DFT results

Within optB88-vdW, LaY5Al4 in P4/mmm is found to have a D(E) averaged from about 0.2 eV below to about 0.2 eV above EF of 0.646 states/eV per atom.

Within HISS+SOC, the (110) surface of Pb2SSe in I41/amd (10.6 Å film) (remark: doubtful: the gap is so narrow that the bands may be crossed or inverted) is found to have a calculated band gap of 0.09 eV. As measured, bulk PbS0.5Se0.5 (alloy, Fm-3m) has a band gap of 0.33 eV (300 K).

An arsenic dopant on a tellurium site in ordered AgInS1.5Te0.5 in No. 5 (20% As) was studied in GGA-PBEsol (remark: doubtful: the moment doesn't fit the electron count, so bands are partly filled on this k-mesh), where its net spin magnetisation per cell equals 0.743 μB and its maximum site-projected spin moment equals 0.175 μB.

A film with its surfaces parallel to the (100) planes of Sr2CoPtO6 (about 8 Å thick, with Se for the outermost O) was studied in GGA-PBEsol, where its vacuum work function equals 5.62 eV.

Within GGA-PBEsol, a lithium dopant on a palladium site in Ti6PdAu in No. 200 (1 in 4) is found to have a D(E) averaged from about 0.4 eV below to about 0.4 eV above EF of 1.226 states/eV per atom.

An antimony dopant on a phosphorus site (site 2 of 2) in MgCu2P2O8 in No. 1 (1 in 8) was studied in B3LYP, where its calculated ε(lowest unoccupied) − ε(highest occupied) equals 3.504 eV, its net spin magnetisation per cell equals 0.000 μB and its maximum site-projected spin moment equals 0.775 μB.

a (100)-oriented Rh3Ga surface in No. 59 (6.6 Å film) was studied in r2SCAN+SOC, where its vacuum work function equals 4.81 eV.

Within GGA-PBEsol, a neutral gold vacancy (site 1 of 4) in Mg2MnAu9 in No. 123 (24-atom cell) is found to have a spin polarisation of the electronic states near the Fermi level of -16.13 %, a net spin magnetisation per cell of 9.184 μB and a maximum site-projected spin moment of 4.226 μB.

Within r2SCAN+SOC, a cobalt dopant on an osmium site in Li4OsH6 in No. 167 (1 in 4) is found to have a net spin magnetisation per cell of 0.996 μB, a maximum site-projected spin moment of 0.660 μB and a magnitude of the largest atomic orbital magnetic moment of 0.009 μB.

Within r2SCAN meta-GGA, a neutral chlorine vacancy in a sheet of TeAsCl (36-atom cell) is found to have a net spin magnetisation per cell of 1 μB and a maximum site-projected spin moment of 0.086 μB.

Within DFT-LDA, a neutral yttrium vacancy in YSc7 in No. 225 (32-atom cell) is found to have a D(E) averaged from about 0.4 eV below to about 0.4 eV above EF of 1.966 states/eV per atom.

Within GGA-PBEsol, neutral antisite gallium on the antimony sublattice in RbGaSbH in No. 156 (36-atom cell, from the pure elements) is found to have an E_form of 1.46 eV.

The (010) surface of TeO2 in Fdd2 (10.6 Å film) was studied in HSE06 hybrid DFT, where its electron affinity χ equals 2.16 eV.

a (100)-oriented CsBi2F7 surface in No. 65 (3.6 Å film) was studied in HISS, where its electron affinity χ equals 2.32 eV.

Within HSE06 hybrid DFT, a gallium dopant on a tin site in RbSn2Cl5 in No. 140 (12.5% Ga) is found to have a calculated ε(lowest unoccupied) − ε(highest occupied) of 1.854 eV, a net spin magnetisation per cell of 1 μB and a maximum site-projected spin moment of 0.414 μB.

Within r2SCAN meta-GGA, a (100)-oriented RuCu5 surface in No. 12 (3.8 Å film) is found to have a vacuum work function of 4.82 eV.